DFT results

We ran PET-MAD-S 1.6 (machine-learned potential) on a (10-10)-oriented Sc4AgCu2Ga surface (R-3m, no. 166) (film 6.7 angstroms in thickness) and found that its surface energy is 1.50 J/m². When KAgLa2Cd2F12 (P-6) is calculated with HSE, the energy of formation is -3.14 eV per atom. When lead incorporated on the indium sublattice (next to 2 As and 2 P) in InGa3P2As2 (Pmm2, no. 25) (1 of 4 replaced) is calculated with HSE, the calculated widest gap near the Fermi level is 0.844 eV and the calculated gap between filled and empty levels is 0.000 eV. We ran r²SCAN+D3(BJ) on ordered Hf0.5Zr0.5S2 (C2/c, no. 15) and found that its volume is 22.4 Å³ per atom. We ran GGA-PBEsol on iron(II,III) oxide (Amm2, no. 38) (remark: doubtful: it relaxed to a cell whose proportions differ from the given one's by over 8%) and found that its density of states within about 0.4 eV of the Fermi level is 0.545 states/eV per atom and its largest spin moment on one atom is 3.474 μB. In the lab, Fe3O4 (Fd-3m) shows an ordered moment of 4 μB (powder, for Fe, 298 K, A (tetrahedral) site, room temperature uncertain). We ran HSE on Li2TiTeO6 (R3, no. 146) and found that its calculated widest gap near the Fermi level is 4.034 eV and its calculated gap between filled and empty levels is 4.034 eV. In the lab, Li2TiTeO6 (Pnn2) shows a band gap of 3.67 eV. We ran r²SCAN on a (11-20)-oriented Nb4B2SnAs surface (P-6m2, no. 187) (film 8.3 angstroms in thickness) and found that its surface energy is 2.52 J/m². When a (100)-oriented Co2NiAl surface (I-4m2, no. 119) (film 9.1 angstroms in thickness) is calculated with r²SCAN (remark: doubtful: it includes the strain energy of another functional's geometry), the surface energy is 2.27 J/m². We ran HSE on magnesium sesquicarbide (C2/m, no. 12) and found that its calculated band gap is 2.35 eV. We ran WC on a (111)-oriented film of TaRh3 (thickness ≈ 11 Å) and found that its work function is 4.87 eV. We ran r²SCAN on a (100)-oriented ordered PbS0.6Se0.4 surface (C2/m, no. 12) (film 12.2 angstroms in thickness) and found that its ionization potential is 5.10 eV. When silver chloride (P4_2/mnm, no. 136) is calculated with LDA, the volume is 25.1 Å³ per atom. Measurements on AgCl (Fm-3m) find a volume of 21.33 Å³/atom (diffraction).